formula  symmetry  case  theory  cell volume per atom [A^3/atom]  observed
Tc6RuRh  No. 156  -  r²SCAN  14.0  -
RbIrS2  No. 166  -  r²SCAN  21.1  -
silver(II) oxide  No. 12  -  r2SCAN+rVV10  12.9  AgO (C2/c): volume = 13.31 Å³/atom (diffraction)
ordered Sr0.5Ca0.5TiO3  No. 31  no spin  r2SCAN+rVV10  11.5  -